Ba6SiGeO2 (space group Imm2), at 2 GPa
functional: DFT (PBEsol)
theoretical band-gap energy: 0.00 eV

NbRuAs (space group F-43m)
functional: DFT-LDA
remark: doubtful: the gap is so narrow that the bands may be inverted
electron effective mass: 0.27 m_0

wurtzite InAs (space group #186), ε_biax = -4.5% in the (0001) plane
functional: DFT (PBEsol)
lowest zone-center optical phonon frequency (negative if imaginary): 35.19 cm^-1
Tr(κL)/3 at room temperature: 14.12 W m-1 K-1
κ_lat ⊥ c at room temperature: 12.21 W m-1 K-1
phonon thermal conductivity along the c-axis at room temperature: 17.95 W m-1 K-1
Tr(κL)/3 at room temperature with zero isotopic mass variance: 14.14 W m-1 K-1
measured: InAs (P63mc): thermal conductivity = 14 W/(m K) (nanostructure, 70 nm, along c, 295 K, 3-omega on suspended single nanowires)

orthorhombic CoNi5 (space group #65)
functional: r2SCAN meta-GGA
lattice parameter a: 3.489 Å
lattice parameter b: 10.45 Å
unit cell dimension c: 3.475 Å
mass per unit volume: 9.240 g/cm^3
average distance from each atom to its closest neighbor: 2.451 Å

cubic MgYRh4 (space group #216)
functional: TM
volume: 16.7 Å3/atom

rhombohedral YCoF6 (space group #148)
functional: MACE-MPA-0 (machine-learned potential)
elastic stiffness constant C44: 9.87 GPa
isotropic Poisson ratio (VRH): -0.144
longitudinal sound speed in the polycrystalline material: 2.732 km/s
polycrystalline shear wave velocity: 2.050 km/s
elastic-constant Debye temperature TD: 254.8 K

cubic YCo4Ga (space group #216), -1% uniaxial deformation along [001]
functional: DFT (PBEsol)
lowest zone-center optical phonon frequency (negative if imaginary): 108.4 cm^-1

tetragonal Ag2ZnZrTe4 (space group #82)
functional: DFT (PBEsol)
lowest zone-center optical phonon frequency (negative if imaginary): 27.09 cm^-1

trigonal Cd3ZnS4 (space group #156)
functional: evGW0@r2SCAN
theoretical band-gap energy: 2.44 eV

rhombohedral HfZrTiN2 (space group #160)
functional: r2SCAN+SOC
density of states within about 0.2 eV of the Fermi energy: 0.345 states/eV per atom

monoclinic MgZnCd2STe3 (space group #6)
functional: PET-MAD-S 1.6+D3(BJ) (machine-learned potential)
polycrystalline shear wave velocity: 1.789 km/s
elastic-constant Debye temperature TD: 193.0 K

trigonal Sc2AuGa3 (space group #156)
functional: PET-OMat-S (machine-learned potential)
elastic stiffness constant C44: 59.57 GPa
isotropic Poisson ratio (VRH): 0.257
longitudinal sound speed in the polycrystalline material: 4.581 km/s
polycrystalline shear wave velocity: 2.619 km/s
elastic-constant Debye temperature TD: 326.6 K

tetragonal Sc2TaNbGe2 (space group #115)
functional: revTPSS
volume: 18.7 Å3/atom

zinc-blende MgSe (space group F-43m)
functional: DFT (PBEsol)
volume: 26.2 Å3/atom

monoclinic AlIn3Si2S2 (space group #5)
functional: HSE06 hybrid DFT
theoretical band-gap energy: 1.59 eV

cubic PbSi7C8 (space group #216)
functional: vdW-DF2
isotropic Poisson ratio (VRH): 0.154
longitudinal sound speed in the polycrystalline material: 9.151 km/s
polycrystalline shear wave velocity: 5.852 km/s
elastic-constant Debye temperature TD: 839.9 K

hexagonal Hf2CuC (space group #194)
functional: MS-B86bl
density of states within about 0.2 eV of the Fermi energy: 0.680 states/eV per atom

tetragonal LuZrZnCd (space group #139)
functional: r2SCAN meta-GGA
formation energy from the elements: -0.23 eV atom⁻¹

HfNbC (space group Pmn21)
functional: r2SCAN+SOC
density of states within about 0.2 eV of the Fermi energy: 0.361 states/eV per atom

Cu2CdSnS2Se2 (space group C2)
functional: r2SCAN+rVV10
volume: 22.5 Å3/atom

orthorhombic TaRh2 (space group #65), ε_biax = +0.8% in the (001) plane
functional: HSEsol+SOC
theoretical band-gap energy: 0.00 eV

tetragonal Ni2Al (space group #139)
functional: r2SCAN meta-GGA
volume: 11.3 Å3/atom

rhombohedral BaRhCu2 (space group #160)
functional: DFT (PBEsol)
lowest zone-center optical phonon frequency (negative if imaginary): 41.66 cm^-1
300 K lattice-scattering resistivity in the basal plane: 9.611 μΩ·cm
phonon-limited electrical resistivity ρc at room temperature: 51.84 μΩ·cm
λep: 0.211
electron mean free path λ (300 K): 12.23 nm

orthorhombic MoCuAl (space group #69)
functional: r2SCAN+rVV10
density of states within about 0.2 eV of the Fermi energy: 0.448 states/eV per atom